Calculated properties

compound  space group  method  calculated bandgap energy [eV]  experiment
Ga1 In7 Mg4  P-1  DFT-r2SCAN  0.00  -
Ag1 Br4 Ca1  P21/c  r²SCAN+rVV10  0.44  -
Ir1 Mg1 P1  P21/c  DFT-HSE06  0.00  -
Np3 O9 Rb1  Pm  DFT-r2SCAN  0.21  -
BiScWO6  P-31c  DFT-HSE06  2.50  -
Bi1 O4 Sr2  Pbam  DFT-HSE06  0.00  -
C20H24Cd2Cl4N2O4  P-1  DFT-HSE06  2.89  -
Ca2 K3 Te6 U1  C2/m  DFT-HSE06  1.58  -
Hf1 Rh3 Zn2  P-3m1  DFT-r2SCAN  0.00  -
MgGa2Se4  I-42m  DFT-HSE06  2.21  MgGa2Se4 (defect chalcopyrite-like, tetragonal, I-4): band gap 2.96 eV (powder, 300 K, UV-Vis-NIR diffuse reflectance)
Li1 O6 Ti3  Cm  DFT-HSE06  1.28  -
C26H28N6O4S2  P-1  DFT-HSE06  3.80  -